At the DFT (r2SCAN) level, a sheet of VOCl (+1% biaxial strain in its plane) shows a mean distance to the nearest neighbour of 2.112 Å, a height between the outermost atoms of 5.180 Å, a shortest distance from V to its first shell of neighbours of 1.978 Å and a longest distance from V to its first shell of neighbours of 2.381 Å. At the HSE06@PBE level, Mo3S7SeW (No. 156) (ε_[1-100] = -4.5%, uniaxial) shows a calculated band gap of 1.17 eV. At the rVV10 level, SeTe7Zr4 (No. 156) (lattice parameters set to Mo4SeTe7 values) shows a mean distance to the nearest neighbour of 2.857 Å and a mean distance from the Zr site to its 6 nearest neighbours of 2.868 Å. According to mBJ, jadeite (AlNaO6Si2) has an electron effective mass of 0.49 electron masses. According to DFT (r2SCAN), A15 IrTi3 (-3% equibiaxial strain in (111)) has a calculated band gap of 0.00 eV. In experiments on unstrained IrTi3 (Pm-3n), the band gap is 0 eV (a metal, no gap). According to optB88-vdW, As2LaRu2 (No. 139) has a volume of 19.6 Å³ per atom. At the DFT (PBE) level, hexagonal YPdAl (P-62m) shows a density of states within about 0.2 eV of the Fermi level of 0.728 states/eV per atom. According to DFT (r2SCAN), C2HfZr (No. 123) has a volume of 12.8 Å³ per atom. At the DFT (PBE) level, Zn3S2Se (P3m1) (-2.4% biaxial strain in the (11-20) plane) shows a hole mass (harmonic mean over directions) of 0.336 m_e, an energy relative to the unstrained cell of 10.24 meV/atom and a mean in-plane stress, positive in tension of -3.114 GPa. According to MACE-MPA-0 (machine-learned potential), MgTiO3 (R3m) has a volume of 12.1 Å³ per atom. Experimentally, MgTiO3 (R-3) has a volume of 10.25 Å³/atom (diffraction). At the SevenNet-0 (machine-learned potential) level, GeNi4Pt4Si7 (No. 6) (-3.6% equibiaxial strain in (001)) shows an energy relative to the unstrained cell of 22.40 meV/atom and a mean in-plane stress, positive in tension of -7.030 GPa. At the hybrid DFT (HSE06) level, a sheet of PbNb2S6 (remark: doubtful: this k-mesh is coarse for a metal) shows a work function of 6.12 eV. According to DFT (PBE), Co3Ga2Ho (No. 191) has a formation energy of -0.37 eV per atom. According to DFT (PBEsol), SrMg2P2 (P-3m1) (on the lattice of SrMg2As2) has an electron effective mass of 0.39 electron masses. According to DFT (PBEsol), Mg2O3Zn (No. 164) (+3% equibiaxial strain in (0001)) has a static dielectric constant of 17.2. According to BLYP, AlC4Hf2Ti (No. 47) (uniaxially strained by +1% along [100], zero transverse strain) has a density of states within about 0.2 eV of the Fermi level of 0.334 states/eV per atom. According to DFT (PBEsol), rock-salt CHf (No. 225) (remark: without LO-TO splitting) has a highest zone-center phonon of 452 cm⁻¹. According to PW91, B1 HfN has an elastic constant C44 of 116.0 GPa, a Poisson's ratio (Hill average) of 0.261, a longitudinal speed of sound in a polycrystal of 5.920 km/s, a transverse speed of sound in a polycrystal of 3.367 km/s and an elastic Debye temperature of 491.1 K. In the lab, it shows a C44 of 150 GPa (rock salt), a Poisson's ratio of 0.25 (cubic) and a Debye temperature of 421 K (calorimetric). At the HSEsol level, wurtzite AlN (P63mc) shows a calculated band gap of 5.51 eV. Experiment gives AlN (P63mc) a band gap of 6.2 eV (wurtzite, 300 K, direct). According to DFT (PBEsol), anatase TiO2 (I41/amd) (+3% shear strain between [100] and [001]) has a calculated band gap of 2.08 eV. As measured, unstrained TiO2 (anatase, I41/amd) has a band gap of 3.2 eV. According to SevenNet-0 (machine-learned potential), AlInPd (No. 216) has a volume of 20.0 Å³ per atom. According to MACE-MPA-0 (machine-learned potential), BNi6Pb2 (No. 189) has an elastic constant C44 of 23.61 GPa and a Poisson's ratio (Hill average) of 0.460. According to MACE-MPA-0 (machine-learned potential), BiLi6O8Sb (No. 3) has a shear modulus (Hill average) of 48.43 GPa, a Young's modulus (Hill average) of 121.8 GPa, a Poisson's ratio (Hill average) of 0.258, a longitudinal speed of sound in a polycrystal of 5.426 km/s, a transverse speed of sound in a polycrystal of 3.099 km/s and an elastic Debye temperature of 471.3 K. According to DFT (PBEsol), BaSrTi2O6 (I4mm) (-2% uniaxial strain along [100]) has an electron effective mass of 0.56 electron masses. According to DFT-LDA, Sn2TiS6 (C2/m) has a volume of 20.2 Å³ per atom. At the TPSS level, Al6Co2RhRu3 (No. 8) (remark: doubtful) shows a density of states within about 0.4 eV of the Fermi level of 0.439 states/eV per atom. At the PBE+D3(BJ) level, NaSb2NbO6 (P4mm) shows a volume of 14.4 Å³ per atom. According to PBE+D3(BJ), Mo4SSe7 (No. 156) has a density of 6.917 g/cm³, a mean distance to the nearest neighbour of 2.506 Å, a lattice constant a of 3.259 Å, a lattice constant c of 25.28 Å and a mean distance from the Mo site to its 6 nearest neighbours of 2.510 Å. According to DFT (r2SCAN), ReTe4W (No. 8) has a density of states within about 0.2 eV of the Fermi level of 0.334 states/eV per atom. At the DFT (PBEsol) level, CrN4Ti3 (No. 12) shows a calculated band gap of 0.00 eV. At the DFT (r2SCAN) level, C6NbTa5 (No. 164) shows a volume of 11.1 Å³ per atom. According to rSCAN, Cl3Ga2P3Sb2 (No. 25) has a density of states within about 0.2 eV of the Fermi level of 0.285 states/eV per atom.